{"formula": "rutile-type SiO2", "xc": "r²SCAN", "density [g/cm³]": 4.27, "energy above competing phases [meV/atom]": 143, "cohesive energy [eV/atom]": 6.33, "lab value": "density = 4.291 g/cm³ (stishovite), cohesive energy = 1809.7 kJ/mol, or 6.252 eV per atom (stishovite, 298 K, enthalpy of atomisation from thermochemical data)"}
{"formula": "BeSiO3", "sg": "#72", "case": "Ni in an interstitial position", "xc": "r2SCAN, against HSE06's band edges", "defect's donor level, below the conduction-band bottom [eV]": 2.39, "defect's acceptor level, above the valence-band top [eV]": 6.61, "defect's deepest level, from the nearer band edge [eV]": 2.39}
{"formula": "Ba6La6RhPd24Zn8", "sg": "#221", "xc": "r²SCAN", "volume [Å³ per atom]": 21.0}
{"formula": "Ag4Zn4Sn3O12", "sg": "#160", "xc": "r²SCAN", "formation energy [eV per atom]": -1.29}
{"formula": "MgGa3GeN5", "sg": "#36", "xc": "r²SCAN", "shear modulus [GPa]": 102, "Young's modulus [GPa]": 257}
{"formula": "Cu2Zn2Ge", "sg": "P-3m1", "xc": "GGA-PBEsol", "volume [Å³ per atom]": 14.3}
{"formula": "Ni4Si", "sg": "#87", "xc": "r²SCAN", "formation energy [eV per atom]": -0.29}
{"formula": "Sc2MoO6", "sg": "#136", "xc": "HSE06", "formation energy [eV per atom]": -2.89}
{"formula": "Zr5Ir3C", "sg": "P63/mcm", "xc": "r²SCAN", "volume [Å³ per atom]": 17.4}
{"formula": "PbAl2O4", "sg": "#8", "xc": "r²SCAN", "volume [Å³ per atom]": 13.7, "lab value": "PbAl2O4 (P1): volume = 14.14 Å³/atom (diffraction)"}
{"formula": "Ta3V14S32", "sg": "P3m1", "xc": "r²SCAN", "remark": "the magnetic order is undecided", "largest atomic moment [μB]": 1.79, "magnetisation [T]": 0.00, "size of the spin polarisation at Fermi level [%]": 0.00, "lead of parallel spins over the best other order [meV per magnetic atom]": -3}
{"formula": "ordered Sn0.5Ge0.5O2", "sg": "#60", "case": "gap: HSE06, wavelength: 589, thickness: 500", "xc": "r²SCAN", "calculated Kane energy of the transition across the least direct gap [eV]": 1.80}
{"formula": "Ga2GeO5", "sg": "Pnnm", "xc": "r²SCAN", "formation energy [eV per atom]": -1.97}
{"formula": "Y4Pt9Al24", "sg": "#38", "xc": "r²SCAN", "formation energy [eV per atom]": -0.99}
{"formula": "CuSbAs2", "sg": "P-4m2", "xc": "r2SCAN+rVV10", "bulk modulus [GPa]": 71}
{"formula": "Cs2Ba3Mn2Mo3O20", "sg": "#82", "xc": "r²SCAN", "share of the equilibrium shape on its main form of face [%]": 67, "flatness of the equilibrium shape": 4.59, "elongation of the equilibrium shape": 1, "formation energy of a 5 nm particle [eV per atom]": -2.234}
{"formula": "Zr7RhInAl", "sg": "#99", "xc": "r²SCAN", "density [g/cm³]": 6.88, "energy above competing phases [meV/atom]": 75, "cohesive energy [eV/atom]": 5.46, "states at Fermi level [per eV per atom]": 0.79}
{"formula": "CsTaWN4", "sg": "P31m", "xc": "r2SCAN+rVV10", "formation energy [eV per atom]": -0.86}
{"formula": "Cu2ThSe3", "sg": "Cmcm", "xc": "r²SCAN", "volume [Å³ per atom]": 21.8}
{"formula": "Mn2FeNbO6(11-20) slab", "sg": "#146", "xc": "r2SCAN+U+rVV10", "remark": "a learned potential puts a cut that couldn't be used 0.29 J/m² lower", "semilocal electron affinity [eV]": 4.04, "semilocal ionisation energy [eV]": 5.89}
{"formula": "ZrAsP", "sg": "#62", "case": "pH: 7", "xc": "a Pourbaix diagram (r2SCAN, with tabulated energies of ions and oxides)", "driving force to decompose in water at pH 7 and 0 V [eV per atom]": 1.88, "share of its atoms other than O and H that dissolve or leave as gas at pH 7 and 0 V [%]": 33, "volume of the solids with oxygen that it turns into at pH 7 and 0 V, over its own": 0.7}
{"formula": "ordered Hg0.5Cd0.25Zn0.25S", "sg": "#25", "xc": "r²SCAN", "volume [Å³ per atom]": 24.1}
{"formula": "MnW6O12", "sg": "#148", "xc": "HSE06", "calculated band gap [eV]": 1.89}
{"formula": "Ta48CrSi15", "sg": "#1", "xc": "r²SCAN", "bulk modulus [GPa]": 218}